DFT results

Na2Si2O5 (P4/mmm) was studied in SevenNet-l3i5 (machine-learned potential) (remark: doubtful: the cell is unstable against strain in DFT), where its bulk modulus equals 111 GPa. wurtzite zinc monosulfide was studied in DFT-PBEsol, where its bulk modulus equals 78 GPa. As measured, it has a bulk modulus of 76 GPa (single crystal).